Calculated properties

Formula & Symmetry & Case & Theory & Remark & Result & lab value \\
\hline
ordered Sn0.25Ge0.125Si0.625 & Amm2, orthorhombic & neutral Si on the Ge site, 32-atom cell, μi = μi(pure element) & r²SCAN & - & energy of formation 0.04 eV & - \\
InGaAl2O6 & Cm & neutral In-on-Al antisite (site 2 of 2), 30-atom cell, from the pure elements & DFT-LDA & - & energy of formation 4.33 eV & - \\
SnSeS & P1, triclinic & isolated sheet, N = 2 layers & PBE+D3(BJ) & doubtful & ionization energy 6.32 eV & - \\
ordered Ta0.5Nb0.5N(100) surface & Imm2, orthorhombic & d_slab = 8.8 Å & WC & - & E_vac − EF 3.93 eV & - \\
Zr2BC & R-3m, rhombohedral & - & PET-OMat-S (machine-learned potential) & - & enthalpy of formation -0.66 eV/atom & - \\
C14 YMg2 & P63/mmc, hexagonal & neutral Y on the Mg site (site 1 of 2), supercell size: 36 atoms, chemical potential limit: Y-rich & r²SCAN & - & energy of formation 0.31 eV & - \\
NbFeBa2O6 & P4/mmm, tetragonal & Sc at the Ba position, 1 of 6 replaced & GGA-PBEsol & not the ground state & lattice constant a 3.973 Å; unit cell dimension c 8.226 Å; mean distance between the dopant and its 12 nearest neighbours 2.696 Å; relative change in volume per atom -0.368 % & - \\
MgZnO2 & Amm2 & Al substituting for Zn, under -0.5% of biaxial strain in the (10-10) plane, 12.5% Al & GGA-PBEsol & - & computed largest spacing between adjacent energy levels near the Fermi level 1.185 eV; computed E_LUMO − E_HOMO 0.000 eV & MgZnO2 (alloy, P63mc): band gap 4.5 eV (film) \\
ordered PbS0.5Se0.5 & P4/nmm, tetragonal & neutral Cu interstitial, 32-atom cell, μi = μi(pure element) & r²SCAN & doubtful: it includes the strain energy of another functional's geometry & energy of formation 1.43 eV & - \\
ordered GaP0.5As0.5 & R3m, rhombohedral & Ge at the As position (site 1 of 2), 1 of 8 replaced & GGA-PBEsol & doubtful: the moment doesn't fit the electron count, so bands are partly filled on this k-mesh & total spin magnetic moment of the cell 0.522 Bohr magnetons; maximum site-projected spin moment 0.084 Bohr magnetons & - \\
TiSiCO6 & P2, monoclinic & - & GGA-PBE & - & V/N 13.7 Å^3/atom & - \\
HfTiN & Pmn21 & (100) surface, 4.7 Å film & GGA-PBEsol & - & surface energy γ 2.65 J m-2 & - \\
Ta3ZrSi2Ge2 & Fmmm, orthorhombic & - & r²SCAN & doubtful: it includes the strain energy of another functional's geometry & Zr2SiGe–Ta2SiGe mixing energy (Pmmm endmembers as reference) 12.80 meV per atom & - \\
NbTaN & P3m1, trigonal & Se at the N position, 1 of 9 replaced & GGA-PBEsol & - & substitution energy 4.90 eV & - \\
Pb4SnSe5 & C2/m & In substituting for Pb (site 1 of 2), 1 in 12 & MACE-MPA-0 (machine-learned potential) & - & substitution energy 0.35 eV & - \\
SnSi3Ge4 & I212121 & neutral Ge vacancy (next to 2 Si and 2 Sn), 32-atom cell, from the pure elements & GGA-PBEsol & doubtful & energy of formation 1.94 eV & - \\
Ru2PtNi & Pmmm & (110) surface, 8.7 Å film & GGA-PBEsol & - & density of states within about 0.2 eV of the Fermi energy 1.565 states/eV per atom & - \\
SrPd2Ge2 & I4/mmm & As substituting for Ge, 25% As & r²SCAN & - & lattice constant a 4.403 Å; unit cell dimension c 10.25 Å; mean distance between the dopant and its 5 nearest neighbours 2.583 Å; relative change in volume per atom -0.233 % & - \\
dhcp Pd & P63/mmc & neutral Pd vacancy (site 1 of 2), under +1% of biaxial strain in the (0001) plane, 36-atom cell, from the pure elements & PET-MAD-S 1.6 (machine-learned potential) & - & energy of formation 1.55 eV & - \\
CaI2 & Pnnm, orthorhombic & - & r²SCAN & - & lattice constant a 7.146 Å; unit cell dimension b 7.600 Å; unit cell dimension c 4.628 Å; mass density 3.883 g/cm^3; nearest-neighbor distance averaged over all atoms 3.134 Å; mean I–neighbor distance (3 nearest neighbors) 3.147 Å & CaI2 (P-3m1): density 3956 kg/m³ (298 K) \\
ZrCs2PAs & Immm, orthorhombic & - & r2SCAN+SOC & - & density of states within about 0.2 eV of the Fermi energy 1.130 states/eV per atom & - \\
ordered Ga0.2Al0.8As(100) surface & I-4, tetragonal & d_slab = 13.5 Å & GGA-PBEsol & - & electron affinity χ 4.39 eV & - \\
ordered Ga0.5Al0.5N(11-20) surface & P3m1, trigonal & d_slab = 9.5 Å & HSE06@PBE & - & electron affinity χ 3.24 eV & - \\
TaVN2 & Imm2 & (100) surface, 5.7 Å film & r2SCAN+rVV10 & - & E_vac − EF 4.47 eV & - \\